Task: estimate the DFT (PBEsol) result for orthorhombic La₂AlInGeSi in Imm2, No. 44.
Answer: volume 23.7 Å³ per atom

Task: estimate the DFT (r2SCAN) result for rhombohedral Mn₂SSe in R3̄m, No. 166 (ferromagnetic order) (remark: doubtful: it includes the strain energy of another functional's geometry).
Answer: formation energy -0.93 eV per atom

Task: estimate the WC result for hexagonal Pd₂Ge in P6₃/mmc, No. 194 (at 5 GPa).
Answer: density of states within about 0.2 eV of the Fermi level 0.488 states/eV per atom

Task: estimate the DFT (PBE) result for tetragonal MnFeCo₂ in I4̄m2, No. 119 (remark: not the ground state).
Answer: density of states within about 0.2 eV of the Fermi level 1.421 states/eV per atom, mean Fermi velocity 2.566 10⁵ m/s, spin polarisation near the Fermi level 5.86 % and largest spin moment on one atom 1.656 μB

Task: estimate the MACE-MPA-0+D3(BJ) (machine-learned potential) result for hexagonal Ca₅As₃H in P6₃/mcm, No. 193 ((0001) biaxial strain, ε = -1%).
Answer: energy relative to the unstrained cell 2.065 meV/atom and mean in-plane stress, positive in tension -1.503 GPa

Q: What does DFT (LDA) give for hexagonal trisodium bismuthide in P6₃/mmc, No. 194?
A: The bulk modulus is 21 GPa.

Task: estimate the DFT (PBEsol) result for monoclinic Au₂P₃ in C2/m, No. 12 (+1.6% [010] uniaxial strain).
Answer: lattice constant a 5.846 Å, lattice constant b 14.77 Å, lattice constant c 4.632 Å, density 8.598 g/cm³, mean distance to the nearest neighbour 2.267 Å and shortest distance from Au to its first shell of neighbours 2.348 Å
As measured, Au2P3 (C2/m) has a = 5.863, b = 14.439, c = 4.674 Å (X-ray diffraction, on the paper's own axes).

Q: What does PBE0@PBE give for a sheet of Al2InGaTeSe3 (+1% biaxial strain in its plane) (remark: doubtful)?
A: The electron affinity is 3.34 eV.

Task: estimate the DFT (PBEsol) result for orthorhombic FeB (iron monoboride) in Pnma, No. 62 (uniaxially strained by +2.4% along [010], zero transverse strain).
Answer: net magnetic moment 0.55 μB per atom
In experiments on unstrained FeB (beta-FeB type, Pnma), the saturation moment per atom is 0.55 μB (4 K, magnetometry).

Task: estimate the HSE06@PBE result for Ag3AsS3 in R3c (+3% uniaxial strain along [0001]).
Answer: theoretical band gap 1.62 eV
Experimentally, unstrained Ag3AsS3 (R3c) has a band gap of 2.0 eV (approximate).

Q: What does DFT (r2SCAN) give for rhombohedral KLiNb₂O₆ in R3m, No. 160 ((0001) biaxial strain, ε = +1.6%)?
A: The mean electron effective mass is 1.85 electron masses.

Task: estimate the rev-vdW-DF2 result for monoclinic Mo₂SeTe₃ in Pm, No. 6.
Answer: density of states within about 0.4 eV of the Fermi level 0.359 states/eV per atom

Task: estimate the GLLB-SC result for SnSiO4 in Cmmm.
Answer: theoretical band gap 4.07 eV

Q: What does DFT (r2SCAN) give for monoclinic HfNb₂TiO₈ in Pm, No. 6 (uniaxially strained by +2.4% along [100], zero transverse strain)?
A: The mean distance to the nearest neighbour is 2.008 Å, the shortest distance from Ti to its first shell of neighbours is 1.965 Å and the longest distance from Ti to its first shell of neighbours is 2.072 Å.

Q: What does DFT (PBE) give for rhombohedral Co₂Fe₃ in R3̄m, No. 166?
A: The net magnetic moment is 2.17 μB per atom.

Task: estimate the PET-OMAD-S (machine-learned potential) result for rhombohedral Ge₃Si₃N₈ in R3, No. 146.
Answer: elastic constant C44 100.8 GPa, Poisson's ratio (Hill average) 0.280, Vickers hardness (empirical estimate) 17.38 GPa, longitudinal speed of sound in a polycrystal 8.940 km/s, transverse speed of sound in a polycrystal 4.944 km/s and elastic Debye temperature 750.5 K